DFT results

Calculations on Li8FeZnGe3 (R3c) with DFT (PBE) yield a magnetic moment of 0.22 μB per atom.
Calculations on KGdCr2O6 (#123) ((001) in-plane biaxial strain of -3%) with DFT (PBE) yield a magnetic moment of 1.10 μB per atom.
With MS2, we obtain for iron monoxide (#119) (P = 3 GPa) a magnetic moment of 0.00 μB per atom.
With PBE+U, we obtain for Sr2LaNi4O8 (#38) a magnetic moment of 0.23 μB per atom.
Calculations on Fe7Co (#65) with DFT (LDA) yield a magnetic moment of 2.22 μB per atom.
With DFT (PBE), we obtain for lanthanum iron oxide (#221) a magnetic moment of 0.60 μB per atom. In the lab, LaFeO3 (orthorhombic perovskite, Pnma) shows a saturation moment per atom of 0.0088 μB (single crystal, in a saturating field, weak ferromagnetic moment of canted antiferromagnet).
With DFT (PBEsol), we obtain for FeCo2 (#187) ((0001) in-plane biaxial strain of -2.4%) (remark: doubtful) a magnetic moment of 0.56 μB per atom.
With PBEsol+U, we obtain for rhombohedral bismuth iron oxide (P = 20 GPa) a magnetic moment of 0.00 μB per atom. Experiment gives BiFeO3 (perovskite) a saturation moment per atom of 0.01 μB (in a saturating field, 5 K, weak ferromagnetism of canted antiferromagnet, epitaxial film, SQUID magnetometry).
Calculations on CoPtNi6 (#123) with DFT (PBEsol) yield a magnetic moment of 0.75 μB per atom.
Calculations on lead ferrotantalate (#123) with WC (remark: not the ground state) yield a magnetic moment of 0.41 μB per atom.
Calculations on Rb3Mn2O2F7 (#15) with DFT (r2SCAN) yield a magnetic moment of 0.43 μB per atom.
With hybrid DFT (HSE06), we obtain for NiVAsO6 (#9) a magnetic moment of 0.22 μB per atom.
Calculations on FeRu (Pm-3m) with revPBE yield a magnetic moment of 1.73 μB per atom.
Calculations on VSnS3Se (#156) with optB86b-vdW yield a magnetic moment of 0.18 μB per atom.
Calculations on EuMg2Sb2 (P-3m1) (on the lattice of CaMg2Sb2) with DFT (PBE) yield a magnetic moment of 1.40 μB per atom. Experimentally, unstrained EuMg2Sb2 (trigonal CaAl2Si2-type, P-3m1) has a saturation moment per atom of 1.4 μB (single crystal, in a saturating field, 1.8 K, isothermal magnetization up to 5.5 T).
Calculations on α-ferric fluoride (biaxially strained by +3% in the (0001) plane, cell otherwise fixed) with DFT (PBE) yield a magnetic moment of 0.00 μB per atom.
With r²SCAN+rVV10, we obtain for Mn3Ni3SbP2 (P-6) (+2.4% biaxial strain in the (0001) plane) a magnetic moment of 1.16 μB per atom.
Calculations on SrFe2P4O14 (#2) ((001)-layered antiferromagnetic order) with HSEsol yield a magnetic moment of 0.00 μB per atom.
With DFT (r2SCAN), we obtain for CuIn2SnO6 (#187) ((0001) in-plane biaxial strain of +1%) a magnetic moment of 0.12 μB per atom.
Calculations on RbCd4VO7 (#186) with PBE+U yield a magnetic moment of 0.00 μB per atom.
With DFT (PBE), we obtain for Ti3Co3SiGe2 (#189) a magnetic moment of 0.08 μB per atom.
Calculations on manganous sulfate (#63) with DFT (LDA) yield a magnetic moment of 0.83 μB per atom.
Calculations on CuAu-I-type PtMn (biaxially strained by +1% in the (110) plane, cell otherwise fixed) with optB88-vdW (remark: not the ground state) yield a magnetic moment of 2.19 μB per atom.
With DFT (PBEsol), we obtain for Li2Mn2CoO8 (#12) (remark: doubtful) a magnetic moment of 0.23 μB per atom.
Calculations on Na4FeO3 (#9) (-1% [001] uniaxial strain) with revTPSS yield a magnetic moment of 0.50 μB per atom.
With DFT (PBEsol), we obtain for Sc3V3Tl2C2 (#115) a magnetic moment of 0.28 μB per atom.
With DFT (PBE), we obtain for high-temperature hexagonal CsCuCl3 (P63/mmc) a magnetic moment of 0.20 μB per atom.
With LAK, we obtain for TiTaO4 (#65) (P = 10 GPa) a magnetic moment of 0.13 μB per atom.
Calculations on SrZrFe4 (#216) with DFT (PBE) yield a magnetic moment of 1.24 μB per atom.
With DFT (PBE), we obtain for Y3VB7 (Cmcm) a magnetic moment of 0.00 μB per atom.
Calculations on PdNi2 (#71) with DFT (PBE) yield a magnetic moment of 0.58 μB per atom.
With DFT (r2SCAN), we obtain for nickelous oxide (#166) a magnetic moment of 0.00 μB per atom.